- Y3Au2Ag3 in P-62m: SG4 calculated band gap 0.0 eV
- Ga2In4P5As in P3m1, #156: PBEsol0 calculated band gap 1.5 eV
- GaHgBr4 in P-1, #2, +3% equibiaxial strain in (001): HSE06+D3 calculated band gap 3.5 eV
- In2NaBr3 in C2/m, #12, 50% unlike-species pairs, C2 ordering: hybrid DFT (HSE06) calculated band gap 2.6 eV
- zirconium triselenide in P2_1/m, #11, [001] axis strained by +1.6%, remaining dimensions unchanged: GFN1-xTB (tight binding) (remark: doubtful: it relaxed to a cell whose proportions differ from the given one's by over 8%) calculated band gap 0.1 eV; vs measured: unstrained ZrSe3 (ZrSe3 type, P21/m): optical gap 1.25 eV
- NiCoIr2Si2 in P3m1, #156: DFT (r2SCAN) calculated band gap 0.0 eV
- MgLi2Cl4 in Cmmm, #65: hybrid DFT (HSE06) calculated band gap 7.3 eV
- PtPd2C2 in C2, #5, -1.5% equibiaxial strain in (010): DFT (r2SCAN) calculated band gap 0.0 eV
- Co2ReSi in Fm-3m, #225, cell parameters taken from MnCo2Si: WC calculated band gap 0.0 eV
- orpiment (arsenic trisulfide): HSE06+D3(BJ) calculated band gap 2.8 eV; vs measured: band gap 2.6 eV (orpiment, approximate)
- SnZrSSe3, sheet, uniaxially strained in-plane by +2%, normal to a shortest lattice vector: hybrid DFT (HSE06) calculated band gap 0.8 eV
- Ga2NiMgCa in P4/mmm, #123, at 1.5 GPa: hybrid DFT (HSE06) calculated band gap 0.0 eV
- Nb2BiKO6 in I-42m, #121: DFT (r2SCAN) calculated band gap 0.0 eV
- InNa2H5 in P4/mmm, #123: AM05 calculated band gap 0.5 eV
- NiSr3N2O in P4/mmm, #123, +1.5% equibiaxial strain in (001): DFT (r2SCAN) calculated band gap 1.0 eV
- SnRaLiNaSe4 in I-4, #82, -2.4% equibiaxial strain in (001), other strain components zero: DD-r2SCANH calculated band gap 3.5 eV
- C4H9N in P2_1/c, #14: CAM-B3LYP calculated band gap 8.7 eV
- FeMnCsCl6 in P312, #149: HSE12s (remark: not the ground state) calculated band gap 3.2 eV
- ReMo2S4Se2 in Cm, #8: r2SCAN+rVV10 calculated band gap 0.0 eV
- C26H12Se8 in P-1, on the lattice of C26H12S8: DD-RSH-CAM calculated band gap 2.2 eV
- NbTaS in P4mm, #99: N12-SX calculated band gap 0.0 eV
- Pd2Ni2SbAs in P4mm, #99: hybrid DFT (HSE06) calculated band gap 0.0 eV
- β-tellurium dioxide: mBJ calculated band gap 3.3 eV; vs measured: optical gap 3.7 eV (optical absorption)
- SnPb2S2Te in P-3m1, #164: TPSSh calculated band gap 0.6 eV
- TaNb3B4 in Pm-3m, +0.8% uniaxial strain along [110]: DFT (r2SCAN) calculated band gap 0.0 eV
- InSc2Al4N7 in R3m: hybrid DFT (HSE06) calculated band gap 2.7 eV
- magnesium titanate in Cmcm, #63, cell parameters taken from MgSiO3: DD-RSH-CAM calculated band gap 4.1 eV; vs measured: unstrained MgTiO3 (R-3): band gap 3.7 eV (298 K)
- copper zinc germanium sulfide in Fmm2, #42: DFT-PBEsol calculated band gap 0.4 eV; vs measured: Cu2ZnGeS4 (orthorhombic, Pmn21): band gap 2.1 eV
- InMn2W in P4/mmm, #123: DFT (LDA) calculated band gap 0.0 eV
- PbRuBa2S6 in P4/mmm, #123, at 4 GPa: hybrid DFT (HSE06) calculated band gap 0.0 eV
- Cu2SrGeS4 in I-42m, #121: DFT-PBEsol calculated band gap 0.8 eV; vs measured: Cu2SrGeS4 (trigonal): band gap 2.8 eV
- FeZnPb2O6 in R3: AM05+U calculated band gap 0.0 eV